LaRuSi2 in Cmcm by SevenNet-l3i5 (machine-learned potential) -> volume 19.6 Å³ per atom
antiperovskite Ca3SnO in Pm-3m, -0.75% uniaxial strain along [111] by MACE-MPA-0 (machine-learned potential) -> volume 23.0 Å³ per atom [expt.: unstrained Ca3SnO (Pm-3m): volume = 22.59 Å³/atom (diffraction)]
Y4HfZr3O14 in R-3m, +3% biaxial strain in the (0001) plane by PET-OMat-S (machine-learned potential) -> energy relative to the unstrained cell 20.71 meV/atom, mean in-plane stress, positive in tension 7.899 GPa
LaOs2In2B in P4/mmm by DFT-LDA -> density of states within about 0.2 eV of the Fermi level 0.354 states/eV per atom
BiNbO4 (bismuth niobate) in I41/amd by DFT (PBEsol) -> volume 15.5 Å³ per atom [expt.: BiNbO4 (P-1): volume = 13.55 Å³/atom (diffraction)]
GePS in C2/m by r²SCAN+rVV10 -> volume 22.4 Å³ per atom
Hf2TiPd4Bi4 in Pm by PET-OMAD-S (machine-learned potential) -> shear modulus (Hill average) 27.53 GPa, Young's modulus (Hill average) 73.90 GPa, Poisson's ratio (Hill average) 0.342, longitudinal speed of sound in a polycrystal 3.115 km/s, transverse speed of sound in a polycrystal 1.527 km/s, elastic Debye temperature 184.2 K
PtMo2Se2Te4 in P-6m2, +1% biaxial strain in the (0001) plane by rev-vdW-DF2 -> density of states within about 0.2 eV of the Fermi level 0.398 states/eV per atom, energy relative to the unstrained cell 1.782 meV/atom, mean in-plane stress, positive in tension 1.214 GPa
chalcopyrite-type zinc tin antimonide, -1% biaxial strain in the (110) plane by HSE06 hybrid DFT -> calculated smallest direct gap 0.509 eV, energy relative to the unstrained cell 1.977 meV/atom, mean in-plane stress, positive in tension -1.011 GPa [expt.: unstrained ZnSnSb2 (I-42d): band gap = 0.4 eV]
SiTe (silicon monotelluride) in Cmc21, +1.5% uniaxial strain along [001], other dimensions held by r²SCAN+rVV10 -> energy relative to the unstrained cell 1.954 meV/atom, uniaxial stress, positive in tension 1.448 GPa
Tl2NaLaF6 in I4/m by DFT (PBEsol) -> calculated band gap 3.92 eV
RhGe4 in P3121 by r2SCAN meta-GGA -> lattice constant a 6.217 Å, lattice constant c 7.829 Å, density 7.480 g/cm³, mean distance to the nearest neighbour 2.540 Å [expt.: a = 6.191, c = 7.808 Å (290 K, X-ray diffraction), density = 7.56 g/cm³ (calculated from X-ray cell)]
Ir3Co4 in R3m, -2% uniaxial strain along [1-100] by DFT (PBEsol) -> net magnetic moment 0.94 μB per atom
CdPb2SnS4 in C2/m by DFT-LDA (remark: doubtful: it includes the strain energy of another functional's geometry) -> formation energy -0.57 eV per atom
Ge3SeTe2 in Pmmn, -2.4% uniaxial strain along [100] by r2SCAN meta-GGA -> longest distance from Te to its first shell of neighbours 3.073 Å, mean transverse strain 0.356 %
CsInSe in P4/nmm by SCAN -> median energy of the optical transitions 3.584 eV
In4NAs2Sb in R3m, -3% uniaxial strain along [0001], other dimensions held by r2SCAN meta-GGA -> density of states within about 0.2 eV of the Fermi level 0.108 states/eV per atom, energy relative to the unstrained cell 9.612 meV/atom, uniaxial stress, positive in tension -3.767 GPa
SrTaH7 in P21/m, at 12 GPa by HSE06 hybrid DFT -> change in volume -16.26 %
C4H6Cl10Si4 in P-1 by r²SCAN+rVV10 -> calculated smallest direct gap 5.713 eV
Hf8SiC3 in R-3m by SevenNet-l3i5 (machine-learned potential) (remark: without LO-TO splitting) -> highest zone-center phonon frequency 616 cm⁻¹
KLiMnO2 in C2/m, spins ferromagnetic by r2SCAN meta-GGA -> formation energy -1.82 eV per atom
Rb5RhSO2 in P4/mmm by r2SCAN meta-GGA -> net magnetic moment 0.22 μB per atom
chalcopyrite AgAlS2 in I-42d, at 1 GPa by r2SCAN meta-GGA -> volume 20.9 Å³ per atom [expt.: AgAlS2 (I-42d) at ambient pressure: volume = 20.80 Å³/atom (diffraction)]
Sc6As4TeS in C2/m, +2% uniaxial strain along [001], other dimensions held by HSEsol -> density of states within about 0.4 eV of the Fermi level 0.290 states/eV per atom
Sc2H2FBr3 in P3m1 by DFT-LDA -> calculated smallest direct gap 2.898 eV
CaOsF6 in R-3m by r2SCAN meta-GGA -> net magnetic moment 0.25 μB per atom
NbW2Pt2Al4 in C222, at 8 GPa by r2SCAN meta-GGA -> longest distance from Al to its first shell of neighbours 2.802 Å, change in volume -3.676 %
CuScS2 in P-4m2, on the lattice of CuInS2 by r2SCAN meta-GGA -> median energy of the optical transitions 4.159 eV
ZnWO4 in P2/c, +2% biaxial strain in the (010) plane by GAM (remark: doubtful) -> hole mass (harmonic mean over directions) 2.142 m_e
Sr2SnS3 in C2/c by HSE06 hybrid DFT -> volume 27.0 Å³ per atom
MoCu2 in I4/mmm by r2SCAN meta-GGA -> formation energy 0.19 eV per atom
BaSrFe2O6 in P4/mmm, +2.25% shear strain between [001] and [100] by r2SCAN meta-GGA -> mean distance to the nearest neighbour 2.087 Å, shortest distance from Ba to its first shell of neighbours 2.748 Å, longest distance from Ba to its first shell of neighbours 2.824 Å